According to PBEsol, Hf3Ir2Cu (P2/m) (remark: doubtful: it relaxed to a cell whose proportions differ from the given one's by over 8%) has a mean atomic volume of 16.9 Å³ per atom.

According to r2SCAN, Sr5N2SeS (Cm) has a mean atomic volume of 26.0 Å³ per atom.

At the PBEsol level, YRhPO (P4/nmm) shows a mean atomic volume of 15.1 Å³ per atom.

At the PET-OMat-S (machine-learned potential) level, TaV3CrRh (Pm) shows a mean atomic volume of 14.0 Å³ per atom.

At the PBEsol level, NdRu2Ge2 (I4/mmm) shows a mean atomic volume of 17.9 Å³ per atom.

According to PBEsol, ordered ScP0.5Sb0.5 (P4/mmm) has a mean atomic volume of 21.4 Å³ per atom.

According to r2SCAN, La4Au3Pb (Pmm2) has a mean atomic volume of 29.4 Å³ per atom.

At the MACE-MPA-0 (machine-learned potential) level, CuMnBiSe3 (P2_1/m) (remark: not the ground state) shows a mean atomic volume of 23.2 Å³ per atom.

According to vdW-DF-C09, Pd8Sn (I4/mmm) has a mean atomic volume of 15.1 Å³ per atom.

At the EAM (force field) level, CoAl (P3m1) shows a mean atomic volume of 12.2 Å³ per atom.

At the PET-OMat-S (machine-learned potential) level, PuIn (P4/mmm) shows a mean atomic volume of 25.4 Å³ per atom.

According to PBEsol, AcLaTl2Te2Se2 (P2/m) has a mean atomic volume of 34.9 Å³ per atom.

According to r2SCAN, Ba2Mn2Al5In (I4/mmm) has a mean atomic volume of 22.3 Å³ per atom.

According to PET-MAD-S 1.6 (machine-learned potential), WRu2Al (Fm-3m) has a mean atomic volume of 14.2 Å³ per atom.

According to r2SCAN, Rb4GeO4 (P-1) has a mean atomic volume of 21.2 Å³ per atom. Measurements on Rb4GeO4 (P21/c) find a volume of 20.65 Å³/atom (diffraction).

According to r2SCAN, AgHg3SbO6 (R-3c) has a mean atomic volume of 15.4 Å³ per atom. Experiment gives AgHg3SbO6 (R-3c) a volume of 15.32 Å³/atom (293 K, diffraction).